At the r2SCAN+D3 level, 3C-SiC (F-43m) shows a polycrystalline shear modulus G of 205 GPa, an isotropic modulus of elasticity E of 475 GPa, an effective isotropic Poisson ratio of 0.158, an elastic stiffness coefficient c11 of 418 GPa, an elastic stiffness coefficient c12 of 138 GPa and an elastic stiffness coefficient c13 of 138 GPa. Experimentally, it has a shear modulus of 186 GPa (β), a Young's modulus of 400 GPa (β, ceramic), a Poisson's ratio of 0.16 (β, cubic, polycrystal, CVD material), a C11 of 390 GPa (cubic) and a C12 of 136 GPa (3C).

At the revPBE+D3 level, chalcopyrite-type ZnSiP2 shows a polycrystalline shear modulus G of 55.5 GPa, an isotropic modulus of elasticity E of 140 GPa, an effective isotropic Poisson ratio of 0.260, an elastic stiffness coefficient c11 of 147 GPa, an elastic stiffness coefficient c12 of 68.9 GPa and an elastic stiffness coefficient c13 of 74.0 GPa.

According to RPBE, orpiment (As2S3) has a volume per atom of 39.2 Å^3/atom. When it is measured, the volume is 23.14 Å³/atom (diffraction).

At the rev-vdW-DF2 level, cubic spinel ZnGa2O4 (remark: without LO-TO splitting) shows a highest optical phonon frequency at Γ of 673 1/cm. Experiment gives it a highest zone-centre phonon of 714 cm⁻¹ (Raman).

According to r2SCAN meta-GGA, spinel Sn3N4 (Fd-3m) has an E_form of 0.09 eV per atom.

At the CAM-B3LYP level, Sm2O3 (C2/m) (on the r2SCAN structure) (remark: 4f levels left out) shows a calculated minimum direct energy gap of 8.62 eV. When Sm2O3 (B-form, C2/m) is measured, the optical gap is 5.04 eV (film, 298 K, UV absorption edge).

According to HSE06+D3, Cd1 Cl2 (R-3m) has a calculated minimum direct energy gap of 5.12 eV. Experiment gives it a band gap of 6.4 eV (single crystal, near-normal-incidence reflectance).

According to DFT (PBEsol), 1T-TiS2 has a calculated electronic band gap of 0.00 eV. When it is measured, the optical gap is 0.7 eV (C6 (CdI2 type), 298 K, near-stoichiometric, slightly Ti-rich).

According to PBE0, ferroelectric LiNbO3 (R3c) has a calculated electronic band gap of 5.90 eV. Experimentally, it has a band gap of 4.0 eV (trigonal).

According to DFT (PBE), Br2 Mn1 (P-3m1) has a μ_spin(Mn) of 4.40 μB. In the lab, it shows an ordered moment of 5 μB (trigonal, for Mn, 1.35 K).

According to HSE06 hybrid DFT, H3 Li1 O6 Se2 (Pc) has a volume per atom of 11.5 Å^3/atom. In the lab, it shows a volume of 10.77 Å³/atom (diffraction).

At the HSEsol level, B1 Be4 (P4/nmm) shows an elastic stiffness coefficient c33 of 328 GPa, an elastic stiffness coefficient c44 of 184 GPa and an elastic stiffness coefficient c66 of 121 GPa.

According to r2SCANh, antifluorite Be2C has a volume per atom of 6.7 Å^3/atom. In the lab, Be2C (Fm-3m) shows a volume of 6.77 Å³/atom (diffraction).

According to revTPSS, cubic Y2O3 has a cell parameter a of 10.628 Å. Experimentally, it has a = 10.6 Å.

At the PBE+U level, cattierite (CoS2) shows a polycrystalline shear modulus G of 38.7 GPa, an isotropic modulus of elasticity E of 101 GPa, an effective isotropic Poisson ratio of 0.310, an elastic stiffness coefficient c11 of 114 GPa, an elastic stiffness coefficient c12 of 76.2 GPa and an elastic stiffness coefficient c13 of 76.2 GPa.

At the HSE06 hybrid DFT level, C14 ScFe2 shows a volume per atom of 15.8 Å^3/atom. In the lab, ScFe2 (Fd-3m) shows a volume of 14.53 Å³/atom (diffraction).

At the HSEsol level, As1 Se3 Tl3 (R3m) shows a cell parameter a of 9.882 Å and a c-axis lattice parameter of 7.045 Å. When it is measured, a = 9.8, c = 7.08 Å.

According to LAK, B4 Cr3 (Immm) has a volume per atom of 8.5 Å^3/atom. Experiment gives B4 Cr3 (Immm) a volume of 8.20 Å³/atom (diffraction).

At the rev-vdW-DF2 level, Ge2 Na2 S6 Zn1 (Cc) shows an E_form of -0.75 eV per atom.

At the r2SCAN+D4 level, Lu1 Mn1 O3 (P63cm) shows a μ_spin(Mn) of 3.16 μB. In experiments on it, the ordered moment is 3.7 μB (hexagonal YMnO3 type, for Mn, neutron diffraction).

According to r2SCAN meta-GGA, pyrite-type MnTe2 has a volume per atom of 28.0 Å^3/atom. Experiment gives it a volume of 27.89 Å³/atom (diffraction).

According to revTPSS, NbRh3 (Pm-3m) has a volume per atom of 14.3 Å^3/atom. Experiment gives it a volume of 14.43 Å³/atom (diffraction).

At the G₀W₀@r2SCAN level, layered LiCoO2 (geometry: r2SCAN+U) shows a calculated electronic band gap of 2.95 eV.

According to RPA, cubic Laves phase LaPt2 (r²SCAN-relaxed geometry) has an E_form of -1.06 eV per atom.